SrIr$_{3}$Ga$_{2}$ in P6/mmm, hexagonal was studied in SCAN, where its average volume per atom equals 17.1 Å3/atom.
ScGa$_{3}$Al$_{2}$ in P$\bar{3}$m1, trigonal was studied in GGA-PBEsol, where its average volume per atom equals 17.0 Å3/atom.
Within GGA-PBEsol, PNO in I212121 is found to have an average volume per atom of 12.6 Å3/atom.
HgCd$_{4}$STe$_{4}$ in R3m, rhombohedral was studied in r²SCAN, where its average volume per atom equals 33.2 Å3/atom.
Within MACE-MPA-0 (machine-learned potential), InGaAlSb$_{3}$ in Cc, monoclinic is found to have an average volume per atom of 31.7 Å3/atom.
Within r²SCAN, NbMoCN in R3m, rhombohedral (at p = 2.5 GPa) is found to have an average volume per atom of 10.7 Å3/atom.
Fe$_{2}$NiTe$_{3}$ in R$\bar{3}$c, rhombohedral was studied in SevenNet-0 (machine-learned potential), where its average volume per atom equals 18.2 Å3/atom.
Within r2SCAN+D3(BJ), InAl$_{3}$P$_{3}$As in P3m1, trigonal is found to have an average volume per atom of 22.1 Å3/atom.
Within HSE, Cd5STe4 in I-4 is found to have an average volume per atom of 33.1 Å3/atom.
Within HSE, La$_{2}$PTe in R$\bar{3}$m, rhombohedral is found to have an average volume per atom of 30.5 Å3/atom.
Within WC, SrSe$_{3}$ in P$\bar{4}$2$_{1}$m, tetragonal is found to have an average volume per atom of 24.7 Å3/atom.
InGa$_{2}$Al$_{3}$P$_{6}$ in P3m1, trigonal was studied in vdW-DF3-opt2, where its average volume per atom equals 21.4 Å3/atom.
Within TM, fct CoPt (under uniaxial strain of +1% in the [001] direction) is found to have an average volume per atom of 13.1 Å3/atom. When unstrained CoPt (P4/mmm) is measured, the volume is 13.34 Å³/atom (diffraction).
Sr$_{2}$Pt$_{3}$Sn in R$\bar{3}$m, rhombohedral was studied in vdW-DF2, where its average volume per atom equals 24.1 Å3/atom.
ScCoIr$_{2}$B$_{2}$ in Cccm, orthorhombic (+2% equibiaxial strain in (010)) was studied in r²SCAN, where its average volume per atom equals 12.3 Å3/atom.
Within HSEsol, LaScS$_{2}$ in P4/mmm, tetragonal is found to have an average volume per atom of 21.4 Å3/atom.
Mo$_{2}$Pb$_{3}$Sb in Fmm2, orthorhombic was studied in HISS, where its average volume per atom equals 21.5 Å3/atom.
Within MACE-MPA-0 (machine-learned potential), BaMnZnF$_{6}$ in P312, trigonal is found to have an average volume per atom of 17.0 Å3/atom.
Within LDA, Y$_{3}$Hg$_{2}$Ga in P4/mmm, tetragonal is found to have an average volume per atom of 23.0 Å3/atom.
Within MS2, MgLaPd$_{2}$Ge in I$\bar{4}$m2, tetragonal is found to have an average volume per atom of 20.1 Å3/atom.
Within LDA, S in Cmme (at 8 GPa) is found to have an average volume per atom of 17.6 Å3/atom. In the lab, S (Fddd) at ambient pressure shows a volume of 25.76 Å³/atom (298 K, diffraction).
LiCu$_{2}$SbS$_{4}$ in I$\bar{4}$, tetragonal was studied in r²SCAN, where its average volume per atom equals 19.9 Å3/atom.
Within PET-MAD-S 1.6 (machine-learned potential), In$_{2}$AgZn in P4mm, tetragonal is found to have an average volume per atom of 20.5 Å3/atom.
HfZrSe$_{2}$Te$_{2}$ in P$\bar{6}$m2, hexagonal was studied in BEEF-vdW, where its average volume per atom equals 30.4 Å3/atom.
Within r2SCAN+SOC, PtAu in P$\bar{3}$m1, trigonal is found to have an average volume per atom of 16.3 Å3/atom.
MgSnPbAs$_{2}$ in Cm, monoclinic was studied in GGA-PBEsol, where its average volume per atom equals 24.8 Å3/atom.
ordered HgTe$_{0.25}$Se$_{0.75}$ in P$\bar{4}$3m, cubic was studied in PET-OMat-S (machine-learned potential), where its average volume per atom equals 32.3 Å3/atom.
Within optPBE-vdW, BaAuSi in P$\bar{6}$m2, hexagonal is found to have an average volume per atom of 27.8 Å3/atom.
Within GGA-PBEsol, ZnZr$_{3}$ in P$\bar{6}$m2, hexagonal is found to have an average volume per atom of 20.6 Å3/atom.
Within PET-MAD-S 1.6 (machine-learned potential), 3C-GeC is found to have an average volume per atom of 11.9 Å3/atom.
Lu7InO12 in Pm was studied in r2SCAN+rVV10, where its average volume per atom equals 11.8 Å3/atom.
NbAs2 in C2/m (+3% biaxial strain in the (100) plane) was studied in HISS+SOC, where its average volume per atom equals 18.5 Å3/atom. When unstrained NbAs2 (C2/m) is measured, the volume is 18.01 Å³/atom (295 K, diffraction).